We ran LDA (VWN) on Ne (space group P63/mmc) and found that its calculated band gap is 11.6 eV. When Ne (solid, Fm-3m) is measured, the band gap is 21.6 eV.
When YLu₂Hg₃ (space group P4/mmm) is calculated with SevenNet-l3i5 (machine-learned potential), the volume is 25 Å³/atom.
When SnSi₄ (space group I4̄m2) (+2% (001) biaxial strain) is calculated with GGA-PBEsol, the energy relative to the unstrained cell is 7.409 meV/atom and the mean in-plane stress, positive in tension is 2.566 GPa.
When Cd₄HgS₄Te (space group Cm) (+1.6% (001) biaxial strain) is calculated with GLLB-SC, the calculated band gap is 0.9 eV.
We ran r2SCAN+rVV10 on perfluoropentacene (C₂₂F₁₄) (space group P2₁/c) (under biaxial strain of -3% in the (010) plane, other dimensions fixed) and found that its calculated smallest direct gap is 0.341 eV. Experiment gives C22F14 (P21/c) a band gap of 2.5 eV (film, 10 nm).
When L12 CoPt₃ is calculated with r2SCAN+SOC (remark: doubtful: the run may have ended in a false, metastable or unconverged electronic or spin state), the density of states within about 0.2 eV of the Fermi level is 1.401 states/eV per atom and the largest spin moment on one atom is 2.216 μB. When it is measured, the ordered moment is 1.64 μB (L1_2 ordered, for Co, bulk, chemically ordered, polarized neutron scattering).
We ran SevenNet-l3i5+D3(BJ) (machine-learned potential) on BaSrY2O5 (space group P-1) (P-1 order with 100% unlike pairs) and found that its transverse speed of sound in a polycrystal is 2.900 km/s and its elastic Debye temperature is 377.0 K.
When Be₂Si₂BiAs₃ (space group C2) is calculated with GGA-PBEsol, the hole mass (harmonic mean over directions) is 0.186 m_e and the median energy of the optical transitions is 3.693 eV.
We ran sX-LDA on MnFe₂MgN (space group P4/mmm) and found that its magnetic moment is 2.1 μB/atom.
When TiRuIr₂Si₅ (space group P3m1) is calculated with WC (remark: doubtful: it includes the strain energy of another functional's geometry), the formation energy is -0.6 eV/atom.
We ran rVV10 on r-boron nitride and found that its electron effective mass is 0.52 m_e.
When KNaCdSnS₄ (space group I4̄) ([100]–[001] shear strain: +0.75%) is calculated with r²SCAN, the electron effective mass is 0.32 m_e.